Calculated properties

1. AgSbTe2 in Amm2: DFT-PBEsol density of states within about 0.2 eV of the Fermi energy 0.428 states/eV per atom, avg. Fermi velocity vF 6.573 10⁵ m/s, Hill shear modulus 19.89 GPa, polycrystalline Young's modulus (Hill) 53.83 GPa, νH 0.353, longitudinal sound speed in the polycrystalline material 3.402 km s⁻¹; vs lab value: AgSbTe2 (alloy, Fm-3m): longitudinal speed of sound = 2.758 km/s (97% dense, ultrasonic pulse-echo)